First-principles data

DFT (PBEsol) run on PtNi2CuAl4 (P4mm), Ge at the Al position (Ge_Al) (next to 6 Al and 8 Ni), 1 in 16 finished: D(E) averaged from about 0.4 eV below to about 0.4 eV above EF = 0.341 states/eV per atom
WC run on L12-ordered Fe3Pt, Ru at the Pt position (Ru_Pt), 1 in 8 finished: D(E) averaged from about 0.4 eV below to about 0.4 eV above EF = 1.294 states/eV per atom, spin polarization around the Fermi energy = -35.27 %, maximum site-projected spin moment = 2.626 μ_B
r²SCAN+SOC run on TaAu2Cu (P4/mmm), (110)-oriented surface, 8.2 Å film (remark: doubtful: it includes the strain energy of another functional's geometry) finished: specific surface energy = 1.71 J m-2
DFT (PBEsol) run on CoCu (R-3m), (11-20)-oriented surface, 3.7 Å film finished: net magnetization = 0.91 μB per atom
HSE06 hybrid DFT run on NaInSeTe (Cc) finished: calculated width of the largest electronic gap close to EF = 2.264 eV, calculated energy separation between the highest filled and lowest empty states = 2.264 eV
r2SCAN meta-GGA run on infinite-layer LaNiO2 finished: unit-cell edge length a = 3.955 angstrom, unit-cell parameter c = 3.359 angstrom; vs observed: a = 3.958, c = 3.363 Å (infinite-layer tetragonal, 300 K, powder XRD)
optPBE-vdW run on Mn6Fe5Ge (Cmmm) finished: D(E) averaged from about 0.4 eV below to about 0.4 eV above EF = 1.228 states/eV per atom, spin polarization around the Fermi energy = 39.74 %, maximum site-projected spin moment = 1.959 μ_B
r2SCAN meta-GGA run on Sc5Fe2Cu (Fmmm), neutral Sc vacancy (5-fold site), 32-atom cell, from the pure elements (remark: doubtful: the cells may be in different spin or electronic states, so their differences needn't come from the stated change) finished: defect formation energy = -0.61 eV
HSE12 run on CaYRh4Sn2 (P-6m2), (11-20)-oriented surface, 6.7 Å film finished: D(E) averaged from about 0.2 eV below to about 0.2 eV above EF = 0.356 states/eV per atom
rev-vdW-DF2 run on Mg2ZnN2 (C2/m), (100)-oriented surface, 18.5 Å film finished: electron affinity = 3.81 eV
DFT (PBEsol) run on TiVAs (P4/nmm) finished: volume = 14.4 Å³ per atom
BLYP run on BaPt4Si4 (I4/m), (100)-oriented surface, 16.9 Å film (remark: doubtful: it includes the strain energy of another functional's geometry) finished: specific surface energy = 0.85 J m-2
DSH run on hexagonal YInO3 (P63cm), W at the Y position (W_Y) (site 2 of 2), 1 in 6 finished: calculated width of the largest electronic gap close to EF = 2.822 eV, calculated energy separation between the highest filled and lowest empty states = 0.000 eV; vs observed: undoped YInO3 (P63cm): band gap = 3.8 eV (powder, diffuse reflectance edge)
r2SCAN meta-GGA run on SrZn3Ga2 (P6/mmm), neutral Zn vacancy (V_Zn), 36-atom cell finished: average outward relaxation of the first-neighbor shell around the defect = -0.077 angstrom, largest displacement of a host atom = 0.183 angstrom
r2SCAN meta-GGA run on NbIr (P4/mmm), Ni at the Nb position (Ni_Nb), 1 in 16 finished: unit-cell edge length a = 2.859 angstrom, unit-cell parameter c = 3.838 angstrom, mean distance between the dopant and its 12 nearest neighbours = 2.723 angstrom, lattice volume change on a per-atom basis = -0.993 %
HSE06 hybrid DFT run on ordered In0.6Ga0.4P0.2Sb0.8 (Imm2), (100)-oriented surface, 8.8 Å film finished: IP = 4.88 eV
HSE06 hybrid DFT run on PtAg3 (R-3m), (11-20)-oriented surface, 5.6 Å film (remark: doubtful: it includes the strain energy of another functional's geometry) finished: specific surface energy = 1.20 J m-2
PBEsol+U+D4 run on UB2O6 (C2/c), two-dimensional structure, 2 layers finished: electron affinity = 4.23 eV
TM run on VSn2Se6 (R-3), two-dimensional structure, 1 layer (remark: not the ground state; doubtful) finished: D(E) averaged from about 0.2 eV below to about 0.2 eV above EF = 0.388 states/eV per atom
PET-MAD-S 1.6 (machine-learned potential) run on Nb3V3C4 (Amm2) finished: enthalpy of formation = -0.29 eV per atom
DFT (PBEsol) run on Y2NbIr3 (P63/mmc), Gd at the Y position (Gd_Y), 1 in 12 finished: D(E) averaged from about 0.4 eV below to about 0.4 eV above EF = 0.688 states/eV per atom, spin polarization around the Fermi energy = -0.58 %, net spin magnetic moment per cell = 7.011 μ_B, maximum site-projected spin moment = 6.984 μ_B
DFT-LDA run on fcc Pt, (311)-oriented surface, 4.7 Å film (remark: doubtful: it includes the strain energy of another functional's geometry) finished: specific surface energy = 2.24 J m-2; vs observed: Pt (Fm-3m): mean surface energy = 2.28 J/m² (solid at melting point)
r2SCAN meta-GGA run on Hf2NbTi2C5 (R-3m), Ag at the Ti position (Ag_Ti), 1 in 8 finished: substitutional energy = 7.68 eV
r2SCAN meta-GGA run on Ta2Zn3Al3 (Pmmm), Ga substituting for Zn (next to 4 Al, 4 Ta and 4 Zn), 1 in 12 finished: D(E) averaged from about 0.4 eV below to about 0.4 eV above EF = 0.323 states/eV per atom
r²SCAN+SOC run on YMoN3 (Ama2) (remark: doubtful: it includes the strain energy of another functional's geometry) finished: enthalpy of formation = -1.09 eV per atom
r2SCAN meta-GGA run on Bi3Te2Se2 (C2/m), (110)-oriented surface, 8.3 Å film finished: average distance from each atom to its closest neighbor = 2.829 angstrom, distance between the top and bottom atomic planes of the slab = 6.819 angstrom, minimum nearest-neighbour distance = 2.686 angstrom
r2SCAN meta-GGA run on Rh8Sn (I4/mmm), (100)-oriented surface, 8.1 Å film finished: average distance from each atom to its closest neighbor = 2.620 angstrom, distance between the top and bottom atomic planes of the slab = 6.625 angstrom, minimum nearest-neighbour distance = 2.549 angstrom
HSE06 hybrid DFT run on YInV2O8 (I-4m2) finished: calculated Eg (direct) = 4.241 eV, hole effective mass (harmonic mean over directions) = 3.866 m0
r2SCAN meta-GGA run on ordered Ta0.5Nb1.5CN (P-6m2) finished: D(E) averaged from about 0.2 eV below to about 0.2 eV above EF = 0.392 states/eV per atom
PET-OMat-S (machine-learned potential) run on CrCo3 (Pm-3m) finished: aggregate compressional wave velocity VP = 5.763 km/s, vt (polycrystal) = 3.795 km/s, elastic Debye temperature θD = 561.0 K
HSE06 hybrid DFT run on ordered AlP0.6Sb0.4 (Imm2), (100)-oriented surface, 8.1 Å film finished: IP = 5.82 eV
PBEsol+DMFT run on Ir2Co (C2/m), Mn at the Co position (Mn_Co), 16.7% Mn finished: largest long-lived d-shell local moment in the paramagnetic state = 1.761 μ_B, largest instantaneous d-shell magnetic moment = 2.631 μ_B